DFT results

Q: What does HSE06 give for intermetallic LiSrBi [F-43m]?
A: The average volume per atom is 35.4 A^3/atom.

Task: estimate the r2SCAN+D4 result for TiMoTe (titanium molybdenum telluride) [P4/nmm].
Answer: volumetric mass density 7.47 g/cm³ and D(EF) 0.444 per eV per atom

Task: estimate the Boltzmann equation in PET-MAD (on a structure that the potential relaxed and DFT didn't) result for La2CaO2Se2 [R-3m] (temperature: 300).
Answer: phonon mean free path at 50% cumulative lattice thermal conductivity at 300 K (BTE, machine-learning potential) 23.5 nm

Task: estimate the PET-MAD, Reuss's bound at 300 K (on a structure that the potential relaxed and DFT didn't) result for ZnNa2GeSe4 [I-42m].
Answer: MLIP-predicted bulk modulus (Reuss average) at 300 K 25 GPa

Q: What does r2SCAN+rVV10 give for stannous sulfate [C2]?
A: The enthalpy of formation is -1.50 eV per atom.
When SnSO4 (Pnma) is measured, the formation enthalpy is -887 kJ/mol (298.15 K).

Q: What does r²SCAN give for intermetallic Sc2CuGa [Fm-3m]?
A: The enthalpy of formation is -0.50 eV per atom.

Q: What does PBEsol, quasi-harmonic to first order give for Zr5Tl3Sn [P63/mcm]?
A: The average linear thermal expansion coefficient at 300 K (PBEsol) is 11.5 10⁻⁶/K, the average linear thermal expansion coefficient from 300 to 1000 K calculated with PBEsol is 11.9 10⁻⁶/K, the PBEsol Grüneisen parameter γ at 300 K is 1.90 and the αV BT (300 K, PBEsol) is 3.55 MPa/K.

Q: What does HSE06 give for Nb2O3Br4 [C2]?
A: The calculated smallest valence-to-conduction band separation at the same k-point is 2.89 eV.

Q: What does HSE06 give for NaCaInAs2 [Cmc21]?
A: The calculated energy gap is 0.77 eV.

Q: What does r2SCAN+rVV10 give for dicesium disulfide [Immm]?
A: The volumetric mass density is 3.30 g/cm³, the formation energy ΔEcp relative to the most competing phases is 12 meV/atom and the E_coh is 3.08 eV per atom.
Measurements on Cs2S2 (Immm) find a density of 3.83 g/cm³.

Task: estimate the HSE06 result for PbPO3F [P31].
Answer: calculated smallest valence-to-conduction band separation at the same k-point 5.89 eV

Task: estimate the r2SCAN+rVV10 result for HBO2 [Cc].
Answer: average volume per atom 6.7 A^3/atom
As measured, HBO2 (P21/c) has a volume of 8.87 Å³/atom (diffraction).

Task: estimate the r2SCAN+D4 result for AlO(OH) [P63mc].
Answer: calculated energy gap 6.78 eV

Task: estimate the PBEsol result for intermetallic NaHg3 [P6_3/mmc].
Answer: average volume per atom 23.1 A^3/atom

Q: What does anisotropic Eliashberg theory in PBEsol give for LaCuAl3 [I4mm]?
A: The critical temperature within the anisotropic Migdal–Eliashberg formalism is 0.0 K.

Q: What does DD-RSH-CAM with spin-orbit coupling give for LiCaAs (lithium calcium arsenide) [Pnma]?
A: The calculated DD-RSH-CAM minimum direct gap minus fundamental gap is 0.00 eV.

Task: estimate the r²SCAN result for calcium niobium oxynitride [Cc].
Answer: volumetric mass density 4.68 g/cm³, formation energy ΔEcp relative to the most competing phases 29 meV/atom and E_coh 6.30 eV per atom

Task: estimate the r²SCAN result for NaMoO3 [Pnma].
Answer: average volume per atom 11.3 A^3/atom

Q: What does the Bethe-Salpeter equation (on r2SCAN's bands) give for Na2Li2TiS4 (sodium lithium titanium sulfide) [I-42m]?
A: The total oscillator strength per unit volume of the lowest-energy bright exciton is 0.63 per nm³, the exciton singlet–triplet splitting is 230.3 meV, the lowest bright exciton oscillator strength for optimally polarised light is 0.9 per nm³, the S1 exciton binding energy (BSE) is 1.778 eV, the energy of the first bright exciton relative to the lowest singlet exciton is 205 meV and the offset above S1 of the lowest singlet exciton that is not optically dark is 205 meV.

Task: estimate the rev-vdW-DF2 result for Cu2Sr3O4Br2 [I4/mmm].
Answer: enthalpy of formation -2.01 eV per atom

Q: What does r2SCAN+rVV10 give for GaRb2BrF4 [P4/mmm]?
A: The enthalpy of formation is -2.78 eV per atom.

Q: What does r²SCAN give for WAlC2 [P-6m2]?
A: The total magnetic moment per atom is 0.00 μ_B/atom.

Task: estimate the r2SCAN+rVV10 result for Li2Hg3PbBi4 [P4mm].
Answer: volumetric mass density 10.47 g/cm³, E_coh 2.00 eV per atom and D(EF) 0.366 per eV per atom

Task: estimate the HSE06 result for gallium antimonide.
Answer: calculated energy gap 0.87 eV
Experiment gives GaSb (F-43m) a band gap of 0.72 eV (sphalerite).

Task: estimate the r²SCAN result for YRu2Si2 (yttrium ruthenium silicide) [I4/mmm].
Answer: volumetric mass density 6.97 g/cm³, formation energy ΔEcp relative to the most competing phases -170 meV/atom, E_coh 6.18 eV per atom and D(EF) 0.43 per eV per atom

Task: estimate the r²SCAN result for caesium hexafluorotitanate [P-3m1].
Answer: frequency of the highest optical mode at q = 0 neglecting LO–TO splitting 589 1/cm, position of the strongest Raman peak between 120 and 400 cm⁻¹ 279 1/cm, Raman efficiency of the most intense line between 120 and 400 cm⁻¹ 35.3 10⁻⁹ per cm and steradian, total Raman scattering efficiency in the 120–400 cm⁻¹ range (excluding LO modes) 46.1 10⁻⁹ per cm and steradian and integrated intensity of the strongest Raman peak between 120 and 400 cm⁻¹ relative to the whole spectrum 29 %

Task: estimate the r²SCAN result for IrPd6Pt9P2 (iridium palladium platinum phosphide) [C2/m].
Answer: solar-weighted absorptance of a planar surface 29 %, −Re(ε)/Im(ε) at a wavelength of 633 nm 0.58, optical reflectivity at a wavelength of 633 nm 69 %, visible light transmittance of a film 10 nm thick 20 %, 633 nm reflectivity contrast between light polarizations 7 points and intermediate-to-maximum principal plasma frequency ratio 0.82

Task: estimate the vdW-DF3-opt2 result for TlTaS3 (thallium tantalum sulfide) [Pnma].
Answer: calculated smallest valence-to-conduction band separation at the same k-point 0.38 eV
In experiments on it, the band gap is 0.78 eV (chain structure of edge-sharing double octahedra, powder, optical measurement).

Task: estimate the r2SCAN+rVV10 result for half-Heusler PtTiSb.
Answer: maximum local moment m_max 0.85 Bohr magnetons, μ_0M_s 0.19 T, modulus of the electron spin polarization P(EF) 98 % and E(lowest non-FM order) − E(FM) 43 meV per magnetic atom

Task: estimate the rev-vdW-DF2 result for Ga2MgSb2Te [P6_3/mmc].
Answer: enthalpy of formation -0.16 eV per atom

Task: estimate the PBEsol result for Sc2AlO6B [P2_1/m].
Answer: total magnetic moment per atom 0.00 μ_B/atom

Task: estimate the r²SCAN result for tin monoselenide [Ama2].
Answer: enthalpy of formation -0.44 eV per atom
Measurements on SnSe (Pnma) find a formation enthalpy of -21.5 kcal/mol (298 K).